Simulation summary

Na3AlGeSe (Ima2), (010) surface, 6.9 Å film | RPBE+D3 | electron affinity 1.98 eV
Hg₃AsSe₃SI (P6₃mc), two-dimensional crystal, 1-layer slab | PBEsol+D3(BJ) (remark: doubtful) | E_vac − E_VBM 5.80 eV
Ru₄GeSi₃ (R3), neutral Vac_Ru (next to 2 Ge, 6 Ru and 5 Si), periodic cell with 32 atoms | BLYP | calculated highest occupied to lowest unoccupied eigenvalue gap 0.000 eV
epsilon-Cu₃Sn (Pmmn), (100) face, 4.3 Å thick | r²SCAN | work function 4.66 eV
WTaC₂ (P6̄) | PET-OMAD-S (machine-learned potential) | mean atomic volume 11.4 A^3/atom
AgTlTe (Pnma), (010) surface, 9.9 Å film | HSE06@PBE | calculated smallest direct gap 1.808 eV
PtSeTe (P3m1) | AM05 | average DOS within approximately ±0.4 eV of the Fermi level 0.337 states/eV per atom
marcasite-type nickel diantimonide | PET-OMat-S (machine-learned potential) | mean atomic volume 21.5 A^3/atom; vs lab value: volume 19.00 Å³/atom (diffraction)